Simulation summary

* Cr2V4O11 [No. 12]: PBE+U cell parameter a 14.70 Å, cell length b 3.547 Å, unit-cell edge length c 10.07 Å, β (conventional cell) 131.0 °
* Pt2CoNiSi4 [No. 6], at 12 GPa: PBE cell parameter a 5.262 Å, cell length b 3.410 Å, unit-cell edge length c 5.765 Å, crystallographic density Dx 9.955 g/cm3, ⟨dNN⟩ 2.314 Å, Co-site bond length averaged over the 10 nearest neighbours 2.517 Å
* Ba2TiTaO6 [No. 123]: PBE cell parameter a 4.079 Å, unit-cell edge length c 8.182 Å, crystallographic density Dx 7.311 g/cm3, ⟨dNN⟩ 2.187 Å, shortest Ta–X distance (X in the first shell) 2.017 Å, d_max from Ta to its first coordination shell 2.040 Å
* CrNbCSi [No. 160]: PBEsol cell parameter a 2.969 Å, unit-cell edge length c 19.16 Å, crystallographic density Dx 6.300 g/cm3, ⟨dNN⟩ 2.163 Å, shortest Nb–X distance (X in the first shell) 2.167 Å, d_max from Nb to its first coordination shell 2.167 Å
* ordered AlP0.5Sb0.5 [No. 160], +0.5% biaxial strain in the (0001) plane: PBE cell parameter a 4.160 Å, unit-cell edge length c 20.34 Å, crystallographic density Dx 3.377 g/cm3, ⟨dNN⟩ 2.473 Å, shortest Al–X distance (X in the first shell) 2.390 Å, d_max from Al to its first coordination shell 2.678 Å
* ZnSnPAs [No. 24]: PBEsol cell parameter a 5.710 Å, cell length b 5.738 Å, unit-cell edge length c 11.52 Å, crystallographic density Dx 5.104 g/cm3, ⟨dNN⟩ 2.428 Å, shortest As–X distance (X in the first shell) 2.448 Å
* Ru2RhPt [P3m1], -3.6% uniaxial strain along [1-100]: PBEsol cell parameter a 2.640 Å, unit-cell edge length c 17.61 Å, crystallographic density Dx 15.26 g/cm3, ⟨dNN⟩ 2.614 Å, shortest Ru–X distance (X in the first shell) 2.580 Å, d_max from Ru to its first coordination shell 2.747 Å
* PrFe4B4 [No. 86]: PBE cell parameter a 7.078 Å, unit-cell edge length c 3.802 Å
* BaMnPBi [No. 139]: PBE (remark: not the ground state) cell parameter a 4.391 Å, unit-cell edge length c 23.10 Å, crystallographic density Dx 6.446 g/cm3, ⟨dNN⟩ 2.887 Å, shortest P–X distance (X in the first shell) 2.453 Å, d_max from P to its first coordination shell 2.453 Å
* hexagonal ReB2, +1% uniaxial strain along [1-100]: PBEsol cell parameter a 2.915 Å, unit-cell edge length c 7.457 Å, crystallographic density Dx 12.65 g/cm3, ⟨dNN⟩ 1.957 Å, shortest Re–X distance (X in the first shell) 2.224 Å, d_max from Re to its first coordination shell 2.258 Å [expt.: unstrained ReB2 (hexagonal ReB2, P63/mmc): a = 2.899 Å (synchrotron powder XRD); unstrained ReB2 (hexagonal, P63/mmc): density 12.68 g/cm³ (theoretical density)]
* orthorhombic BiF3, -1.5% biaxial strain in the (001) plane: PBE cell parameter a 6.452 Å, cell length b 6.999 Å, unit-cell edge length c 5.227 Å, crystallographic density Dx 7.485 g/cm3, ⟨dNN⟩ 2.311 Å, shortest F–X distance (X in the first shell) 2.261 Å [expt.: BiF3 (Pnma): a = 6.56, b = 7.017, c = 4.845 Å (powder XRD, on the paper's own axes); unstrained BiF3 (phase not stated): density 8.25 g/cm³ (293 K)]
* FeNiP2Br2 [No. 6], at 6 GPa: PBEsol cell parameter a 5.085 Å, cell length b 3.328 Å, unit-cell edge length c 5.550 Å, crystallographic density Dx 5.949 g/cm3, ⟨dNN⟩ 2.231 Å, shortest Ni–X distance (X in the first shell) 2.169 Å
* maricite NaMnPO4, -1.5% biaxial strain in the (100) plane: r2SCAN (remark: not the ground state) cell parameter a 10.66 Å, cell length b 6.236 Å, unit-cell edge length c 4.904 Å, crystallographic density Dx 3.522 g/cm3, ⟨dNN⟩ 1.734 Å, shortest P–X distance (X in the first shell) 1.526 Å [expt.: NaMnPO4 (Pnma): a = 10.528, b = 6.321, c = 4.985 Å (on the paper's own axes); unstrained NaMnPO4 (natrophilite, Pnma): density 3.41 g/cm³ (single crystal)]
* HgO [No. 154]: PBE+D3(BJ) cell parameter a 3.663 Å, unit-cell edge length c 8.837 Å, crystallographic density Dx 10.51 g/cm3 [expt.: a = 3.577, c = 8.681 Å (trigonal), density 11000 kg/m³ (trigonal, P3(1,2)21)]
* AlB2N3 [P3m1]: rev-vdW-DF2 (remark: doubtful: the cell's symmetry or starting geometry may have kept it from a lower structure) cell parameter a 2.621 Å, unit-cell edge length c 17.67 Å, crystallographic density Dx 2.864 g/cm3, ⟨dNN⟩ 1.623 Å, shortest N–X distance (X in the first shell) 1.513 Å, d_max from N to its first coordination shell 1.846 Å
* ordered MgCdPBr0.5Cl0.5 [No. 5], +1% uniaxial strain along [010]: PBE cell parameter a 13.45 Å, cell length b 6.372 Å, unit-cell edge length c 5.991 Å, crystallographic density Dx 3.231 g/cm3, ⟨dNN⟩ 2.480 Å, shortest Cl–X distance (X in the first shell) 2.440 Å
* In2AlN3 [No. 36]: PBE cell parameter a 10.30 Å, cell length b 5.928 Å, unit-cell edge length c 5.504 Å, crystallographic density Dx 5.903 g/cm3, ⟨dNN⟩ 2.000 Å, shortest In–X distance (X in the first shell) 2.183 Å
* Gd2O2Te [I4/mmm]: PBEsol cell parameter a 3.925 Å, unit-cell edge length c 12.44 Å, crystallographic density Dx 8.216 g/cm3, ⟨dNN⟩ 2.490 Å [expt.: a = 3.96, c = 12.547 Å (powder X-ray diffraction)]
* NiZnTi2O6 [No. 146], -2% uniaxial strain along [1-100]: PBEsol cell parameter a 4.971 Å, unit-cell edge length c 13.78 Å, crystallographic density Dx 5.263 g/cm3, ⟨dNN⟩ 1.895 Å, shortest Zn–X distance (X in the first shell) 1.999 Å, d_max from Zn to its first coordination shell 2.230 Å
* FeSe [No. 67]: rev-vdW-DF2 cell parameter a 5.086 Å, cell length b 5.179 Å, unit-cell edge length c 5.569 Å, crystallographic density Dx 6.104 g/cm3, ⟨dNN⟩ 2.331 Å, shortest Fe–X distance (X in the first shell) 2.331 Å [expt.: a = 5.309, b = 5.331, c = 5.487 Å (50 K, neutron powder diffraction, on the paper's own axes); FeSe (P4/nmm): density 6.7 g/cm³ (300 K)]
* SrNi2P3 [No. 14]: PBE cell parameter a 8.093 Å, cell length b 5.493 Å, unit-cell edge length c 10.75 Å, β (conventional cell) 107.0 °
* hcp Co [No. 194]: PBEsol cell parameter a 2.454 Å, unit-cell edge length c 3.961 Å, crystallographic density Dx 9.471 g/cm3, ⟨dNN⟩ 2.435 Å [expt.: a = 2.5, c = 4.05 Å (α, hcp, phase stable below 450 C), density 8.9 g/cm³ (α, hcp, 293 K)]
* ordered Ga0.4Al0.6P0.4As0.6 [No. 44], -1% biaxial strain in the (100) plane: PBE cell parameter a 4.015 Å, cell length b 19.75 Å, unit-cell edge length c 5.586 Å, crystallographic density Dx 3.802 g/cm3, ⟨dNN⟩ 2.406 Å, shortest As–X distance (X in the first shell) 2.456 Å
* PdNi3Ge2Si2 [No. 6]: PBEsol cell parameter a 5.294 Å, cell length b 3.442 Å, unit-cell edge length c 5.790 Å, crystallographic density Dx 7.616 g/cm3, ⟨dNN⟩ 2.323 Å, β (conventional cell) 90.49 °